[r²SCAN] GeSi3C3Sn (space group Pm, No. 6): volume per atom = 14.3 A^3/atom
[MACE-MPA-0 (machine-learned potential)] HgMg3S2Se2 (space group Amm2, No. 38): volume per atom = 26.2 A^3/atom
[PBE] strontium gallium nitride Sr3GaN3 (space group P63/m, No. 176): volume per atom = 19.5 A^3/atom [lab value: volume 19.25 Å³/atom (235 K, diffraction)]
[PBEsol] cristobalite-type GeO2 (space group P41212, No. 92): volume per atom = 14.9 A^3/atom [lab value: GeO2 (P42/mnm): volume 9.26 Å³/atom (diffraction)]